Computed values

Formula  Space group  measured  Theory  Remark  Calculated VBM–CBM gap [eV]
BaMgBiCl  P4/nmm  -  HSE06 hybrid DFT  -  1.59
hexagonal LaNiP (lanthanum nickel phosphide)  P-6m2, hexagonal  -  r²SCAN+rVV10  -  0.00
tetragonal intermetallic K3CdGa8  I-4m2, tetragonal  -  r2SCAN meta-GGA  -  0.00
rhombohedral KLuS2 (potassium lutetium sulfide)  R-3m, rhombohedral  optical gap = 4.03 eV (at room temperature, by photoluminescence excitation, on Eu-doped single-crystalline platelets)  HSE06 hybrid DFT  -  3.31
orthorhombic SnTe (tin telluride)  Cmcm, orthorhombic  SnTe (NaCl type, Fm-3m): band gap = 0.18 eV (300 K)  HSE06 hybrid DFT  -  0.21
rhombohedral intermetallic Na3TmHg2Pb2  R-3m, rhombohedral  -  r2SCAN meta-GGA  4f levels left out  0.00
orthorhombic La1 O2 S1 Sc1  Amm2, orthorhombic  -  r2SCAN meta-GGA  -  3.19
SrPoF4  I4/mcm  -  r2SCAN meta-GGA  -  1.85
monoclinic Br1 Cs1 F4  C2/m, monoclinic  -  HSE06 hybrid DFT  -  5.49
cubic TlPb3S4 (thallium lead sulfide)  Pm-3m, cubic  -  r2SCAN meta-GGA  -  0.00
Mg2OsH6  R-3  -  G0W0 with spin-orbit coupling  -  4.94
monoclinic Ge1 Mg1 Na2 S4  Pc, monoclinic  -  DD-RSH-CAM with spin-orbit coupling  -  4.67